cubic HfIn3N4 (Pm-3m); PET-OMAD-S (machine-learned potential); shear modulus (Hill average): 93.46 GPa; Young's modulus (Hill average): 239.8 GPa; elastic constant C11: 301.0 GPa; elastic constant C12: 125.5 GPa; elastic constant C44: 97.50 GPa
tetragonal Ti4CN3 (P4/mmm), uniaxial [001] strain of -1%; GFN1-xTB (tight binding); energy relative to the unstrained cell: 0.793 meV/atom; uniaxial stress, positive in tension: -3.122 GPa
hexagonal GeSb2Te4 (R-3m); LDA; formation energy: -0.1 eV/atom [lab value: formation enthalpy -79.14 kJ/mol, or -0.1172 eV/atom (layered tetradymite-like, 298 K, silver-saturated, extrapolated from 455-505 K, EMF of galvanic cells)]
SrBiTe2F, sheet; LDA; electron affinity: 4.7 eV
monoclinic HfGeSi4N8 (Pm); PBEsol; calculated band gap: 2.8 eV
graphite (C) (P63/mmc), +1.12% shear strain between [1-100] and [11-20]; vdW-DF-cx; calculated band gap: 0.0 eV [lab value: unstrained C (graphite, P63/mmc): band gap 0.0 eV (0 K)]
rhombohedral CrCo3Si4 (R3); PET-OMat-S (machine-learned potential); elastic constant C44: 105.9 GPa
RuH3 (R-3c); PBE; density of states within about 0.4 eV of the Fermi level: 0.478 states/eV per atom; spin polarisation near the Fermi level: -13.17 %; largest spin moment on one atom: 0.326 μB
TiNbSiGe (Pmmm); rev-vdW-DF2; density of states within about 0.2 eV of the Fermi level: 0.553 states/eV per atom
rhombohedral NaCu4Bi2 (R-3m); MACE-MPA-0 (machine-learned potential) (remark: doubtful: it relaxed to a cell whose proportions differ from the given one's by over 8%); shear modulus (Hill average): 6.80 GPa; Young's modulus (Hill average): 19.16 GPa; elastic constant C11: 67.50 GPa; elastic constant C12: 41.96 GPa; elastic constant C13: 22.78 GPa; elastic constant C33: 34.11 GPa
orthorhombic Sn2GeSiO8 (Cmm2); PBEsol; bulk modulus: 217 GPa
perovskite BaSnO3, -1% isotropic strain within the (111) plane; PET-OMAD-S (machine-learned potential); energy relative to the unstrained cell: 2.704 meV/atom; mean in-plane stress, positive in tension: -3.129 GPa
rhombohedral In2TeSe (R3m); PBE+D3(BJ); elastic constant C44: 11.22 GPa
Hf2Se3S, two-dimensional structure, uniaxial Δa/a_0 = -1.6%, with a the shortest lattice vector; PBEsol; lattice constant a: 3.626 Å; lattice constant b: 6.386 Å; mean distance to the nearest neighbour: 2.588 Å; height between the outermost atoms: 3.209 Å; shortest distance from Se to its first shell of neighbours: 2.643 Å; longest distance from Se to its first shell of neighbours: 2.665 Å
tetragonal Ti6InAlC2 (P4/mmm), under +6.75% shear between [001] and [100]; PET-OMAD-S (machine-learned potential); energy relative to the unstrained cell: 15.14 meV/atom; shear stress: 5.101 GPa
monoclinic SSi3O8 (C2); PBEsol; density: 2.462 g/cm³; mean distance to the nearest neighbour: 1.603 Å; lattice constant a: 7.514 Å; lattice constant b: 6.348 Å; lattice constant c: 6.964 Å; β of the conventional cell: 97.15 °
rutile GeO2 (P4_2/mnm); RPBE; bulk modulus: 193 GPa [lab value: bulk modulus 257.6 GPa (rutile, ultrasonics)]
tetragonal Ba2InNbO6 (P4/mmm); PBEsol (remark: without LO-TO splitting); highest zone-center phonon: 722 cm-1
cubic perovskite RbZnF3 (Pm-3m), +1% isotropic strain within the (111) plane; PBE; lowest optical phonon at the zone centre (negative if imaginary): 106.1 cm⁻¹; mean electronic relative permittivity: 2.499; long-wavelength refractive index (mean over directions): 1.581; birefringence (extraordinary less ordinary index): -0.003 [lab value: unstrained RbZnF3 (Pm-3m): refractive index 1.508 (powder, at 589 nm, grain immersion)]
trigonal Sc5TiN6 (P-3m1); PBE; density of states within about 0.4 eV of the Fermi level: 0.148 states/eV per atom
monoclinic Ga5P2As2Sb (Cm), constrained to the In5P2As2Sb lattice; LDA; calculated band gap: 0.0 eV
orthorhombic GeSiO4 (Cmmm); PBEsol (remark: without LO-TO splitting); highest zone-center phonon: 871 cm-1
Au3TaS2Te2 (Cmm2), -1.6% biaxial strain in the (010) plane; SCAN; electron effective mass: 0.24 m_e
orthorhombic BaSrRu2O6 (Imm2); PBE; magnetic moment: 0.4 μB/atom